tetragonal Mg2GeSiAs4 [No. 82] was studied in DD-r2SCANH, where its theoretical band gap equals 2.0 eV.

Na2AgCl3 [Immm] (-1% biaxial strain in the (001) plane) was studied in DFT-HSE06, where its theoretical band gap equals 3.9 eV.

Within HISS, rhombohedral Lu2AsBi [No. 166] is found to have a theoretical band gap of 0.0 eV.

tetragonal KAuC2 [No. 131] was studied in GW (G0W0 from r2SCAN), where its theoretical band gap equals 3.5 eV.

monoclinic Hg4STe3 [No. 12] was studied in HSE03, where its theoretical band gap equals 0.0 eV.

Nb5MoC3N3 [P3m1] was studied in DFT-HSE06, where its theoretical band gap equals 0.0 eV.

Within MGGAC, rhombohedral MgZnO2 [No. 160] (external pressure of 6 GPa) is found to have a theoretical band gap of 2.5 eV. Experimentally, MgZnO2 (alloy, P63mc) has a band gap of 4.5 eV (film).

Within DFT-PBEsol, tetragonal BeHgS2 [No. 122] is found to have a theoretical band gap of 1.5 eV.

hexagonal LiLuZn [No. 189] was studied in MS-B86bl, where its theoretical band gap equals 0.0 eV.

hexagonal PtAg5 [No. 189] was studied in DFT-PBEsol, where its theoretical band gap equals 0.0 eV.

In6WO12 [R-3] (-3% biaxial strain in the (0001) plane) was studied in DFT-HSE06, where its theoretical band gap equals 3.8 eV.

orthorhombic platinum monogermanide was studied in vdW-DF2, where its theoretical band gap equals 0.0 eV. As measured, PtGe (Pnma) has a band gap of 0 eV (a metal, no gap).

InHI [Immm] was studied in DSH, where its theoretical band gap equals 2.2 eV.

SrAgIn [Imm2] (-1.5% biaxial strain in the (001) plane) was studied in MVS, where its theoretical band gap equals 0.0 eV.

orthorhombic MgHgTe2 [No. 31] was studied in DFT-HSE06, where its theoretical band gap equals 1.1 eV.

tetragonal Ba2ZrTiN4 [No. 99] was studied in DFT-HSE06, where its theoretical band gap equals 1.9 eV.